Calculated properties

optPBE-vdW gives cubic Pd2CuSn (space group Fm-3m) (under an applied pressure of 4 GPa) a V/N of 16 Å^3/atom. r2SCAN+D3(BJ) predicts that triclinic C8H6N2O2Te4 (space group P-1) (-1.5% equibiaxial strain in (010)) has a V/N of 14 Å^3/atom. r2SCAN gives PdPt3In4 (space group Im-3m) (+1.5% uniaxial strain along [110]) a V/N of 18 Å^3/atom. PET-OMat-S (machine-learned potential) predicts that tetragonal BaFe2Se4 (space group I4/m) (+1.5% equibiaxial strain in (001)) (remark: not the ground state) has a V/N of 26 Å^3/atom. MACE-MPA-0 (machine-learned potential) gives rhombohedral V2Mn3CoSn2 (space group R3m) a V/N of 14 Å^3/atom. HSE06+D3 predicts that CS14 (space group R-3m) (-1.5% biaxial strain in the (0001) plane) has a V/N of 27 Å^3/atom. In experiments on unstrained CS14 (R-3m), the volume is 25.30 Å³/atom (diffraction). HSE06 predicts that tetragonal Nb2MnPd9 (space group P4/mmm) has a V/N of 15 Å^3/atom. SevenNet-0 (machine-learned potential) predicts that tetragonal La4O3 (space group I4/mmm) (+0.5% equibiaxial strain in (001)) has a V/N of 20 Å^3/atom. HSE06+D3 predicts that monoclinic SnPtSSe3 (space group Cm) has a V/N of 23 Å^3/atom. r2SCAN predicts that NpCuPO (space group P4/nmm) has a V/N of 15 Å^3/atom. Measurements on it find a volume of 14.57 Å³/atom (100 K, diffraction). HSE06 predicts that tetragonal Mg3Cu4Al (space group I4/mmm) has a V/N of 15 Å^3/atom. SevenNet-l3i5 (machine-learned potential) predicts that ThSi2-type yttrium disilicide (-0.5% equibiaxial strain in (110)) has a V/N of 19 Å^3/atom. Experimentally, unstrained YSi2 (P6/mmm) has a volume of 17.71 Å³/atom (diffraction). MACE-MPA-0 (machine-learned potential) gives body-centered cubic ruthenium metal a V/N of 14 Å^3/atom. As measured, Ru (P63/mmc) has a volume of 13.57 Å³/atom (diffraction). PBEsol predicts that monoclinic ZrMnO4 (space group P21/c) (under an applied pressure of 6 GPa) has a V/N of 11 Å^3/atom. EAM (force field) gives tetragonal Ti3Co4 (space group I4/mmm) a V/N of 14 Å^3/atom. r2SCAN predicts that orthorhombic scandium(III) oxide (space group Pbca) has a V/N of 11 Å^3/atom. Experimentally, Sc2O3 (Ia-3) has a volume of 11.80 Å³/atom (diffraction). r2SCAN gives Sn4Cd2S3Te3 (space group P2/m) a V/N of 28 Å^3/atom. PET-OMat-S (machine-learned potential) predicts that monoclinic Pt3SSe3Te2 (space group Cm) (+1% equibiaxial strain in (001)) has a V/N of 23 Å^3/atom. PBEsol predicts that tetragonal Dy2BiO2 (space group I4/mmm) (under an applied pressure of 5 GPa) has a V/N of 18 Å^3/atom. PET-OMat-S (machine-learned potential) predicts that rhombohedral NaHg (space group R-3m) (under an applied pressure of 4 GPa) has a V/N of 24 Å^3/atom. Experimentally, NaHg (Cmcm) at ambient pressure has a volume of 25.26 Å³/atom (diffraction). PBEsol predicts that monoclinic Ti5Se3S (space group Cm) has a V/N of 17 Å^3/atom. PBEsol gives orthorhombic Ba3Pd2Zn2 (space group Immm) a V/N of 28 Å^3/atom. PET-OMat-S (machine-learned potential) gives Cu2CdGeTe4 (space group I-42m) (+2% uniaxial strain along [001]) a V/N of 30 Å^3/atom. r2SCAN+rVV10 predicts that triclinic C16H4F6P2O2 (space group P-1) has a V/N of 12 Å^3/atom. rev-vdW-DF2 predicts that trigonal V2MnS4Se2 (space group P3m1) has a V/N of 18 Å^3/atom. PBEsol predicts that monoclinic Ta4Pd3Au (space group Pm) has a V/N of 16 Å^3/atom. rev-vdW-DF2 gives trigonal Ge2Ga2S5 (space group P-3m1) a V/N of 19 Å^3/atom. r2SCAN gives orthorhombic In4N2AsSb (space group Pmm2) a V/N of 23 Å^3/atom. r2SCAN+rVV10 predicts that trigonal NbSn4S8Se2 (space group P3m1) has a V/N of 23 Å^3/atom. WC gives hexagonal titanium monocarbide (space group P-6m2) a V/N of 11 Å^3/atom. Measurements on TiC (Fm-3m) find a volume of 10.13 Å³/atom (diffraction). PBEsol predicts that RbYS2 (space group R-3m) has a V/N of 26 Å^3/atom. In experiments on RbYS2 (R-3m), the volume is 26.95 Å³/atom (302 K, diffraction). optB88-vdW predicts that tetragonal yttrium oxytelluride (space group I4/mmm) has a V/N of 19 Å^3/atom.